compound & symmetry & experiment & theory & remark & volume per atom [Å^3/atom] \\
\hline
Ti3TaCu2 & P4/mmm & - & DFT (PBEsol) & - & 15.0 \\
Tl2MnCl2Br4 & I4/mmm & - & DFT (PBEsol) & - & 26.9 \\
ordered Sr0.5Ca0.5Y2O4 & F-43m & - & OFR2 & - & 16.0 \\
PdAu2Zn6 & C2/m & - & DFT (PBEsol) & - & 14.4 \\
LiFeSn2O6 & C2/c & - & PET-OMat-S (machine-learned potential) & not the ground state & 12.6 \\
RhSn4 & P4/nbm & - & PET-OMat-S (machine-learned potential) & - & 24.1 \\
Pd4Pt4In & I4/mmm & - & DFT (PBEsol) & - & 15.2 \\
Sc3IrRh2Sn3 & P-62m & - & r2SCAN meta-GGA & - & 19.0 \\
YInSe2 & R3m & - & DFT (PBEsol) & - & 27.3 \\
1T-PtS2 & P-3m1 & volume 18.26 Å³/atom (diffraction) & HSE06+D3(BJ) & - & 16.9 \\
ordered AlP0.8Sb0.2 & I-4 & - & SevenNet-0 (machine-learned potential) & - & 22.1 \\
CaPbMoO5 & Imm2 & - & rev-vdW-DF2 & - & 17.9 \\
CsRbCaCl4 & I4mm & - & DFT (PBEsol) & - & 33.5 \\
ScNiSi & Imma & ScNiSi (Pnma): volume 14.81 Å³/atom (diffraction) & DFT (PBEsol) & - & 13.8 \\
FeRu4CoAl6 & Amm2 & - & PET-OMat-S (machine-learned potential) & not the ground state & 13.1 \\
ScTaAu8 & P4/m & - & BLYP & - & 19.1 \\